At the DFT (PBEsol) level, Ba3 Cu1 F32 La8 in Cm shows an enthalpy of formation of -3.86 eV per atom.

According to hybrid DFT (HSE06), Cl2 F2 Pb1 Sr1 in P4mm has an enthalpy of formation of -2.63 eV per atom.

According to DFT (r2SCAN), Al1 Ca2 Rh3 in R$\bar{3}$m has an enthalpy of formation of -0.65 eV per atom.

At the r2SCAN+rVV10 level, anti-Ruddlesden-Popper Sr$_4$P$_2$O in I4/mmm shows an enthalpy of formation of -1.81 eV per atom.

According to r2SCAN+rVV10, Mn5B6 in Cmmm has an enthalpy of formation of -0.44 eV per atom.

According to hybrid DFT (HSE06), Cu1 Lu1 S2 in P3m1 has an enthalpy of formation of -1.55 eV per atom.

According to DFT (r2SCAN), RbSc3S4 in P63/mmc has an enthalpy of formation of -2.05 eV per atom.

At the DFT (r2SCAN) level, O9 Sb2 Sr1 Ta2 in Fmm2 shows an enthalpy of formation of -2.59 eV per atom.

According to DFT (r2SCAN), As4 Mg1 Si2 Zn1 in I$\bar{4}$ has an enthalpy of formation of -0.34 eV per atom.

At the DFT (r2SCAN) level, Al2 Cu2 Se3 Te1 in C2 shows an enthalpy of formation of -0.66 eV per atom.

According to HSE06+D3, Li2SnSiS4 in I-42m has an enthalpy of formation of -1.03 eV per atom.

At the DFT (r2SCAN) level, Cu4 Si4 Tm3 in Immm shows an enthalpy of formation of -0.69 eV per atom.

At the r2SCAN+rVV10 level, As3 Ga4 Sb1 in P$\bar{4}$3m shows an enthalpy of formation of -0.35 eV per atom.

According to hybrid DFT (HSE06), Ir2 Ni1 O24 Sr7 Ti6 in P1 has an enthalpy of formation of -2.75 eV per atom.

At the DFT (r2SCAN) level, Mo54 O1 in P$\bar{4}$m2 (ISPIN = 1) shows an enthalpy of formation of 0.00 eV per atom.

According to r2SCAN+D4, telluronevskite (Bi$_3$TeSe$_2$) has an enthalpy of formation of -0.32 eV per atom.

According to r2SCAN+rVV10, Cu16Hg8AuSi7Te24S8 in P1 has an enthalpy of formation of -0.17 eV per atom.

According to DFT (r2SCAN), As1 Pd5 Zn2 in Pbam has an enthalpy of formation of -0.48 eV per atom.

At the DFT (r2SCAN) level, Co2 Ni1 in I4/mmm shows an enthalpy of formation of 0.01 eV per atom.

At the DFT (r2SCAN) level, B1 Nd1 Re2 Si2 in P4/mmm shows an enthalpy of formation of -0.53 eV per atom.

At the r2SCAN+rVV10 level, Mg7 Tl5 in Cmmm shows an enthalpy of formation of -0.03 eV per atom.

According to r2SCAN+U, double perovskite strontium nickel tungstate in I4/m has an enthalpy of formation of -2.63 eV per atom.

At the DFT (r2SCAN) level, O72 Ra1 Sr11 V24 in Pm shows an enthalpy of formation of -2.81 eV per atom.

At the r2SCAN+U level, spinel zinc iron oxide in Fd$\bar{3}$m shows an enthalpy of formation of -1.71 eV per atom. In experiments on ZnFe2O4 (Fd-3m), the formation enthalpy is -1172 kJ/mol (298 K, Barin's thermochemical tables).

According to DFT (r2SCAN), Cr1 Na1 Te2 in P$\bar{3}$m1 has an enthalpy of formation of -0.77 eV per atom.

At the DFT (r2SCAN) level, Cd1 In1 P1 Se1 in Pmn2$_1$ shows an enthalpy of formation of -0.56 eV per atom.

At the revTPSS level, Nd3 Si4 Zn4 in Immm shows an enthalpy of formation of -0.63 eV per atom.

At the DFT (r2SCAN) level, In1 O9 Ta3 in P2$_1$/m shows an enthalpy of formation of -2.82 eV per atom.

According to r2SCAN+rVV10, Na1 O6 Sr1 Ta2 in Cmmm has an enthalpy of formation of -3.08 eV per atom.

At the rev-vdW-DF2 level, 1T-TiSe2 in P-3m1 shows an enthalpy of formation of -1.15 eV per atom.

According to DFT (r2SCAN), Ag2 F4 Ni1 in Pbam has an enthalpy of formation of -1.65 eV per atom.

According to DFT (r2SCAN), Pt4Ag in R-3m has an enthalpy of formation of -0.01 eV per atom.